Calculated properties

[rev-vdW-DF2] Sb4SeTe5 (No. 12): volume = 32 Å³/atom
[WC] stishovite (silica) (No. 136): theoretical largest eigenvalue gap in the neighborhood of the Fermi level = 4.996 eV, theoretical E_gap (HOMO-LUMO) = 4.996 eV [measured: optical gap 8.75 eV (single crystal, 290 K, optical absorption threshold)]
[PBE] Ga4InSb5 (No. 160), (11-20) slab, 8.8-Å-thick slab: ionization energy = 4.5 eV
[PBEsol] BaGeO3 (barium germanate) (No. 194): directionally averaged hole effective mass (harmonic mean) = 2.321 m_0